First-principles data

murashkoite (FeP), +4.5% shear strain between [100] and [001]
functional: r2SCAN meta-GGA
theoretical band gap: 0.0 eV

TlBiSe2 (R-3m)
functional: HSE06@PBE
theoretical smallest direct gap: 0.561 eV

monoclinic FeCoPd2B4 (Pm, no. 6)
functional: DFT (PBE)
remark: doubtful: it includes the strain energy of another functional's geometry
formation energy: -0.2 eV per atom

trigonal ordered PtS0.2SeTe0.8 (P3m1, no. 156), -3% biaxial strain in the (0001) plane, other dimensions held
functional: DFT-LDA
density of states within about 0.4 eV of the Fermi level: 0.336 states/eV per atom

monoclinic BPO4 (P2_1, no. 4), at 15 GPa
functional: DFT-LDA
theoretical band gap: 7.3 eV

cubic BaCaFeH6 (F-43m, no. 216)
functional: DFT (PBE)
volume: 12 Å³ per atom

TiSnS2Se2, 2D sheet, +3% biaxial strain in its plane
functional: revPBE
remark: doubtful: it includes the strain energy of another functional's geometry
energy relative to the unstrained cell: 3.163 meV/atom

rhombohedral TiWN2 (R-3m, no. 166)
functional: PET-OMat-S (machine-learned potential)
formation energy: -0.8 eV per atom

monoclinic CsH2PO4 (P2_1/m, no. 11), +1.5% biaxial strain in the (001) plane
functional: PET-MAD-S 1.6 (machine-learned potential)
volume: 15 Å³ per atom
observed: unstrained CsH2PO4 (P21/m): volume 14.67 Å³/atom (diffraction)

rhombohedral Ba2BiSbO6, +1.6% biaxial strain in the (10-10) plane
functional: DFT (PBEsol)
lattice constant c: 14.86 Å
density: 7.415 g/cm³
mean distance to the nearest neighbour: 2.182 Å
shortest distance from Bi to its first shell of neighbours: 2.312 Å
longest distance from Bi to its first shell of neighbours: 2.334 Å
strain normal to the (10-10) plane: -2.162 %
observed: unstrained Ba2BiSbO6 (R-3): a = 6.059, c = 14.781 Å (diffraction)

monoclinic Ge9Si2C5 (Pm, no. 6)
functional: r2SCAN meta-GGA
remark: doubtful: it includes the strain energy of another functional's geometry
formation energy: 0.7 eV per atom

orthorhombic ordered Hf0.75Ti0.25O2 (Immm, no. 71), +0.75% biaxial strain in the (001) plane
functional: DFT (PBEsol)
lattice constant a: 6.323 Å
lattice constant b: 6.778 Å
lattice constant c: 6.712 Å
density: 8.212 g/cm³
mean distance to the nearest neighbour: 2.019 Å
shortest distance from Ti to its first shell of neighbours: 1.973 Å